## wurtzite BeO, uniaxially strained by +2% along [1-100]
HISS results
calculated min. direct gap: 10.67 eV
lab value: unstrained BeO (wurtzite, P63mc): band gap 10.6 eV